DFT results

According to PET-OMat-S (machine-learned potential), monoclinic ordered La$_4$BiTe$_2$Se$_{0.5}$S$_{0.5}$ [C2/m] has a softest optical mode frequency at q = 0 (negative if unstable) of 44.10 cm-1. At the HSE06 level, tetragonal cadmium zirconium nitride (CdZrN$_2$) [I4$_1$/amd] (remark: doubtful: the result may have an error that comes from the set-up or the analysis) shows an average electron effective mass of 0.33 m₀. According to PBEsol, triclinic intermetallic Ba$_8$Cu$_3$Au$_3$Zn$_2$ [P1] has a cell volume per atom of 32 Å3/atom. According to rVV10, monoclinic C$_6$H$_4$ClNO [P2$_1$] (+2% equibiaxial strain in (100)) (remark: doubtful) has an average electron effective mass of 2.68 m₀. According to r2SCAN+D3(BJ), Cs2UO4 [I4/mmm] (+2.25% biaxial strain in the (001) plane) has a strain energy of 9.432 meV per atom and an average in-plane stress (tensile positive) of 3.150 GPa. According to PBEsol, orthorhombic hafnium molybdenum cobalt germanide (Hf$_3$MoCo$_2$Ge$_3$) [Amm2] has a K$_0$ of 186 GPa. At the mBJ level, orthorhombic thallium indium oxide (TlInO$_2$) [Ima2] shows a computed lowest direct band-gap energy E$_{dir}$ of 2.892 eV. At the r2SCAN level, trigonal intermetallic Fe$_2$Sn [P$\bar{3}$m1] shows an elastic tensor component C$_{12}$ of 79.04 GPa, an elastic tensor component C$_{13}$ of 70.51 GPa, an elastic tensor component C$_{33}$ of 187.6 GPa, an elastic tensor component C$_{44}$ of 42.05 GPa, a maximum local spin moment of 2.758 μB and an isotropic Poisson ratio (VRH) of 0.345. At the SevenNet-0 (machine-learned potential) level, monoclinic tantalum chromium tungsten nitride (Ta$_2$CrWN$_2$) [P2$_1$/m] shows a formation energy of -0.8 eV/atom. According to PBEsol, tetragonal hafnium chromium nitride (Hf$_4$CrN$_4$) [I4/m] has a mean density of states in a window of roughly ±0.2 eV centred on E$_F$ of 0.242 states/eV per atom, a spin polarisation in the vicinity of the Fermi level of -33.37 % and a maximum local spin moment of 0.295 μB. At the PET-MAD-S 1.6 (machine-learned potential) level, rhombohedral ZnInAsS [R3m] (keeping the CdInAsS lattice) shows a modulus of rigidity (Hill average) of 22.96 GPa, a Young's modulus (Voigt–Reuss–Hill average) of 57.06 GPa, an elastic tensor component C$_{11}$ of 65.99 GPa, an elastic tensor component C$_{12}$ of 25.94 GPa, an elastic tensor component C$_{13}$ of 15.71 GPa and an elastic tensor component C$_{33}$ of 86.04 GPa. At the r2SCAN level, Heusler MnCo2Si [Fm-3m] (-2.4% biaxial strain in the (001) plane) shows a cell volume per atom of 11 Å3/atom. Experiment gives unstrained MnCo2Si (Fm-3m) a volume of 11.09 Å³/atom (diffraction). At the HSE06 level, B20 RuGe [P2$_1$3] (remark: doubtful) shows a computed E$_{gap}$ of 0.6 eV. Experiment gives RuGe (P213) a band gap of 0.15 eV (B20 cubic, ceramic, electrical resistivity). At the SCAN+rVV10 level, orthorhombic CdMnSSe [Pmm2] (collinear AFM, moments changing sign from one (110) plane to the next) shows a net spin moment of 0.0 Bohr magnetons per atom. According to HSE06, La7YO12 [Pm] (+1.6% biaxial strain in the (001) plane) has a computed lowest direct band-gap energy E$_{dir}$ of 4.243 eV, a strain energy of 4.544 meV per atom and an average in-plane stress (tensile positive) of 3.048 GPa. According to PBEsol, Ba2TcSe4 [I4/mmm] has a cell volume per atom of 27 Å3/atom. According to r2SCAN, Cu4S3 [I41/amd] has a cell volume per atom of 19 Å3/atom. At the r2SCAN level, NbCuAl [Imma] (on the lattice of ZrCuAl) shows a mean nearest-neighbour distance of 2.710 angstrom and a Nb-site bond length averaged over the 16 nearest neighbours of 3.063 angstrom. According to PET-OMAD-S (machine-learned potential), monoclinic GaAlBP$_3$ [Cm] has a K$_0$ of 100 GPa. At the MACE-MPA-0 (machine-learned potential) level, monoclinic palladium nickel silicide (Pd$_2$NiSi$_4$) [C2/m] (uniaxially strained by -1.6% along [100]) shows a cell volume per atom of 15 Å3/atom. According to vdW-DF-C09, tetragonal intermetallic Cu$_2$RhCo$_4$Ni [P4/mmm] has a mean density of states in a window of roughly ±0.2 eV centred on E$_F$ of 1.343 states/eV per atom, a spin polarisation in the vicinity of the Fermi level of -67.24 % and a maximum local spin moment of 1.651 μB. According to r2SCAN, orthorhombic titanium vanadium silicide (Ti$_2$VSi$_3$) [Amm2] ((010) plane strained biaxially by +1%, remaining dimensions unchanged) has a mean nearest-neighbour distance of 2.603 angstrom, a d$_{min}$(V–first shell) of 2.607 angstrom and a longest center-to-vertex distance in the V coordination polyhedron of 2.844 angstrom. According to LDA, orthorhombic ordered SrSn$_{0.75}$Si$_{0.25}$ [Pmm2] (uniaxially strained by -1.5% along [001]) has a mean density of states in a window of roughly ±0.2 eV centred on E$_F$ of 0.417 states/eV per atom, a strain energy of 1.382 meV per atom and a tension-positive uniaxial stress of -1.053 GPa. According to optB88-vdW, tetragonal intermetallic IrRh$_2$Pt$_{12}$ [I4/m] has a mean density of states in a window of roughly ±0.4 eV centred on E$_F$ of 1.552 states/eV per atom.